Formula & Space group & Case & experiment & Theory & Remark & Highest zone-center phonon [cm-1] \\
\hline
LuF3 & P-3m1 & -3.6% uniaxial strain along [0001], other dimensions held & unstrained LuF3 (Pnma): highest zone-centre phonon 528 cm⁻¹ (295 K, polarized Raman) & PBE+D3 & doubtful; without LO-TO splitting & 547 \\
BeCd2HgS4 & Pm & - & - & PET-OMAD-S (machine-learned potential) & without LO-TO splitting & 531 \\
MoSeTe & P-6m2 & uniaxially strained by +2.25% along [1-100], zero transverse strain & - & PBE+D3(BJ) & without LO-TO splitting & 333 \\
AgZnN & P63/mmc & - & - & PET-OMat-S (machine-learned potential) & without LO-TO splitting & 451 \\
CoRu & Pm-3m & - & - & DFT-PBE & without LO-TO splitting & 207 \\
ScAl2N3 & P3m1 & biaxially strained by +2% in the (0001) plane & - & DFT-PBEsol & without LO-TO splitting & 747 \\
ordered Ta0.25Nb0.75 & Pm-3n & - & - & MACE-MPA-0 (machine-learned potential) & without LO-TO splitting & 252 \\
As2O3 & - & 2D form & - & DFT-PBEsol & without LO-TO splitting & 814 \\